DFT results

## ordered Al$_{0.75}$In$_{0.25}$P (P-43m, cubic), +1% biaxial strain in the (001) plane, other dimensions held
DFT (PBEsol) results
remark: without LO-TO splitting
ω$_{max}$(Γ): 412 cm^-1

## Bi2Sn2O7 (Fd-3m), on the lattice of Bi2Ru2O7
r2SCAN meta-GGA results
mean nearest-neighbor separation: 2.070 angstrom
mean Sn-site bond distance (CN = 6): 2.011 angstrom

## gallium(II) sulfide, two-dimensional (2D) nanosheet
HSE06 hybrid DFT results
ionization potential (IP): 6.82 eV

## Ga2TeSe (P63mc), -1.5% biaxial strain in the (0001) plane
PBE+D3(BJ) results
unit cell dimension a: 3.875 angstrom
lattice parameter c: 16.40 angstrom
ρ$_{calc}$: 5.390 g/cc
mean nearest-neighbor separation: 2.502 angstrom
shortest Se–X distance (X in the first shell): 2.511 angstrom
longest Se–neighbour distance in the first coordination sphere: 2.511 angstrom

## ordered Sc$_{0.5}$Al$_{0.5}$N (P3m1, trigonal)
DFT (PBEsol) results
wavenumber of the lowest-lying optical phonon at the Brillouin zone centre (negative if imaginary): 207.1 cm^-1
orientationally averaged electronic relative permittivity ε$_{r}$,∞: 5.936

## SnGe$_{10}$Si (Pm, monoclinic)
r2SCAN meta-GGA results
enthalpy of formation: 0.03 eV per atom

## ordered CdIn$_{0.5}$Ga$_{0.5}$AlO$_{4}$ (Pm, monoclinic)
PBE0@PBE results
calculated band gap: 3.11 eV

## NiCoRuSi$_{6}$ (Imm2, orthorhombic)
LAK results
remark: doubtful: it includes the strain energy of another functional's geometry
enthalpy of formation: -0.21 eV per atom

## hafnium germanate (Cmmm, orthorhombic)
GW (G₀W₀@PBE) results
calculated smallest direct gap: 3.026 eV

## ordered In$_{0.5}$Ga$_{0.5}$SbN$_{2}$ (Pm, monoclinic)
SCAN results
volume per atom: 16.6 Å3/atom

## Al$_{6}$Co$_{2}$Rh (P4/mmm, tetragonal), at 4 GPa
PW91 results
DOS within ~0.2 eV of E$_{F}$: 0.442 states/eV per atom

## Li$_{2}$PNbS$_{6}$ (R3, rhombohedral), +2% uniaxial strain along [1-100], other dimensions held
PBE+D3(BJ) results
calculated smallest direct gap: 0.985 eV

## ordered Ge$_{0.375}$Si$_{0.625}$ (Cmm2, orthorhombic), +1.6% uniaxial strain along [010]
r2SCAN meta-GGA results
unit cell dimension a: 7.797 angstrom
lattice constant b: 7.932 angstrom
lattice parameter c: 5.487 angstrom
ρ$_{calc}$: 3.507 g/cc
mean nearest-neighbor separation: 2.381 angstrom
shortest Si–X distance (X in the first shell): 2.365 angstrom

## Co$_{4}$MoTa (F-43m, cubic)
r2SCAN meta-GGA results
DOS within ~0.2 eV of E$_{F}$: 1.650 states/eV per atom

## Na3BiSbCl9 (P3m1)
DFT (PBEsol) results
remark: doubtful: it includes the strain energy of another functional's geometry
enthalpy of formation: -1.26 eV per atom

## NiPtCoFe (Pmmm, orthorhombic), +2% uniaxial strain along [010]
DFT-LDA results
net magnetization: 1.33 Bohr magnetons per atom
expt.: unstrained Fe0.25Co0.25Ni0.25Pt0.25 (alloy, Fm-3m): saturation moment per atom 1.464 μB (magnetization isotherm at 50 K)